Computed values

DFT (r2SCAN) gives Si2CN4 in #41 a formation energy of -0.77 eV atom⁻¹.

DFT (r2SCAN) gives Li3AlTe3 in Pm a D_calc of 3.81 g/cm^3, an energy relative to the most stable decomposition products of 42 meV atom⁻¹ and a cohesion energy of 3.12 eV atom⁻¹.

VASP (PBEsol with hybrid band edges) predicts that SnSe, doped with 10^20.25 cm⁻³ Ag, grown at 495 °C with anion share 0.5 (remark: in holes, at the solubility limit) has a log10 of the doping limit in cm⁻³ of 18.19.

DFT (r2SCAN) gives OsBe2H6 in Fm-3m a volume per atom of 6.3 A^3/atom.

VASP (PBEsol with hybrid band edges) predicts that SnSe–30% SnS solid solution with 10^18.57 cm⁻³ Na doping, grown at 300 °C (anion share 1) (remark: in holes, at the solubility limit) has a log10 of the doping limit in cm⁻³ of 19.51.

DFT-PBE gives AuYGe in #186 a volume per atom of 21.2 A^3/atom. Experiment gives it a volume of 20.52 Å³/atom (diffraction).

r2SCAN+rVV10 gives bromine-site selenium in BeCuBr3 in #17 a width of the acceptor-related luminescence band at room temperature of 0.22 eV.

Our DFT code (PBEsol) gives Si: silicon with 1 C and 4 O added, structure 8b2567 an E − E_start of -3.73 eV.

DFT (r2SCAN) predicts that ZnMg4O5 in #87 has a D_calc of 4.30 g/cm^3, an energy relative to the most stable decomposition products of 17 meV atom⁻¹ and a cohesion energy of 4.94 eV atom⁻¹.

DFT (r2SCAN) predicts that CN|Si4|CH3 at −2.5% strain with 19×10¹² electrons per cm² has a Stark shift of the band gap of -38 meV, a V_g of -1.91 V and a gate-stack CET of 1.75 nm.

r2SCAN+rVV10 predicts that ScTlSe2 in #194 (NSP calculation) has a volume per atom of 25.6 A^3/atom.

VASP (PBEsol) predicts that Nb-doped WS2 (10^20.7 cm⁻³) grown at 700 °C with an anion share of 0.7 has a log₁₀ of the free-hole density n_h in cm⁻³ of 20.70 and a dopant supersaturation of 0.0595 eV.

DFT (r2SCAN) gives Ir3DyB2 (10-11) in #191 a surface energy per unit area of 1.98 J m-2.

r2SCAN+rVV10 predicts that the (114) surface of Rb2YbI2Cl2 in I4/mmm (remark: perhaps lowered by a distortion) has a surface energy per unit area of 0.43 J m-2.

DFT (r2SCAN) gives pyrochlore La2Hf2O7 in Fd-3m a volume per atom of 14.2 A^3/atom.

VASP (PBEsol with hybrid band edges) gives SnS with dopant densities of 10^19.95 cm⁻³ for Na and 10^19.8 cm⁻³ for Sb after growth at 375 °C with anion share 1 a log₁₀ of the free-hole density n_h in cm⁻³ of 19.42, an acceptor level measured from the valence-band edge of 0.00140 eV, a base-10 logarithm of the equilibrium solubility in cm⁻³ of 20.12 and a dopant supersaturation of -0.0411 eV.

DFT-PBE gives Sr2La7In3N3 in Cmmm a D_calc of 6.12 g/cm^3, a cohesion energy of 4.51 eV atom⁻¹ and a density of states at the Fermi energy of 0.55 per eV per atom.

VASP (HSE06 single points, Freysoldt) gives F on a 4-fold site with a neighboring Sr atom in HfO2 for Δμ(O) = −1 eV an optical depth of the first trapped electron of 0.000 eV.

DFT (r2SCAN) predicts that Ni4Nd2GeP3 in #99 has a D_calc of 7.52 g/cm^3, an energy relative to the most stable decomposition products of 12 meV atom⁻¹ and a density of states at the Fermi energy of 0.40 per eV per atom.

r2SCAN+rVV10 gives ReTaO6 (001) in #4 a VBM depth below vacuum of 7.93 eV.

DFT-PBEsol gives Rh2Cu in P-3m1 a formation energy of 0.04 eV atom⁻¹.

VASP (PBEsol) gives Ge with 10% Si, doped with 10^20.1 cm⁻³ Ga, grown at 650 °C (remark: in holes, at the solubility limit) a log10 of the doping limit in cm⁻³ of 20.77.

G0W0@r2SCAN predicts that MoO3 in #46 has a calculated E_g (G0W0) of 3.46 eV. In the lab, MoO3 (orthorhombic alpha-MoO3, Pnma) shows a band gap of 3.2 eV.

DFT (r2SCAN) predicts that Co2TbSi2 in #139 has a D_calc of 7.65 g/cm^3, an energy relative to the most stable decomposition products of -93 meV atom⁻¹ and a density of states at the Fermi energy of 0.44 per eV per atom.